r²SCAN run on MgPd₂Pb in Fm3̄m finished: shear modulus = 25 GPa, Young's modulus = 70 GPa
r²SCAN run on La₃ThRu₆Os₂ in R3̄m finished: shear modulus = 30 GPa, Young's modulus = 85 GPa
r²SCAN run on Ba₈ScHf₃Ta₄O₂₄ in Pm3̄m finished: shear modulus = 99 GPa, Young's modulus = 250 GPa
r²SCAN run on Ru3Ge in P63/mmc finished: shear modulus = 60 GPa, Young's modulus = 166 GPa
r²SCAN run on D019 Zr₃Al finished: shear modulus = 48 GPa, Young's modulus = 125 GPa [measured: Zr3Al (L1_2, Pm-3m): Young's modulus = 135 GPa]
r2SCAN+U run on La₃MoO₇ in P2₁2₁2₁ finished: shear modulus = 59 GPa, Young's modulus = 151 GPa
PBEsol run on Ca₂Th₃Ge₃ in P6₃/mcm finished: shear modulus = 33 GPa, Young's modulus = 86 GPa
r²SCAN run on HgScAlSiO₆ in C2 finished: shear modulus = 50 GPa, Young's modulus = 131 GPa
r2SCAN+rVV10 run on GdAg₁₂Cd₁₁ZnGa₁₁Te₃₆ in Cm finished: shear modulus = 13 GPa, Young's modulus = 35 GPa
r2SCAN+rVV10 run on ZnInGaO₄ in P2/m finished: shear modulus = 63 GPa, Young's modulus = 169 GPa
r²SCAN run on SrSb(HTeO6)(OH)F in P21/c finished: shear modulus = 27 GPa, Young's modulus = 70 GPa
r²SCAN run on Ta₃Ir₁₂Ge₂ in C222 finished: shear modulus = 151 GPa, Young's modulus = 386 GPa
LDA run on Lu2Sc4WN8 in C2/m finished: shear modulus = 149 GPa, Young's modulus = 357 GPa
r²SCAN run on Co₂GeO₆ in P4₂/mnm finished: shear modulus = 103 GPa, Young's modulus = 274 GPa
r²SCAN run on BN in P6̄m2 finished: shear modulus = 91 GPa, Young's modulus = 222 GPa [measured: BN (hexagonal, P63/mmc): Young's modulus = 35 GPa (ceramic, hot-pressed, perpendicular to pressing direction); BN (zincblende, F-43m): shear modulus = 410 GPa (ceramic, resonance ultrasound spectroscopy with micromechanics correction)]
r²SCAN run on NbV₃Re₄ in I4/mmm finished: shear modulus = 146 GPa, Young's modulus = 376 GPa
r2SCAN+rVV10 run on CsY₃S₄ in R3̄m finished: shear modulus = 36 GPa, Young's modulus = 92 GPa
r²SCAN run on TiMoC in P4/nmm finished: shear modulus = 134 GPa, Young's modulus = 339 GPa
r²SCAN run on SrNbO3 in P21/c finished: shear modulus = 59 GPa, Young's modulus = 149 GPa
r²SCAN run on MnFeGe in P3̄m1 finished: shear modulus = 56 GPa, Young's modulus = 141 GPa
r²SCAN run on Ti₃CoNi₂Ga₃ in P6̄ finished: shear modulus = 93 GPa, Young's modulus = 233 GPa
r²SCAN run on Sc2Hf4Re9Al3 in R-3m finished: shear modulus = 93 GPa, Young's modulus = 245 GPa
r2SCAN+rVV10 run on famatinite InGa₃As₄ finished: shear modulus = 42 GPa, Young's modulus = 104 GPa
r²SCAN run on Ti7C5As4 in R-3m finished: shear modulus = 92 GPa, Young's modulus = 235 GPa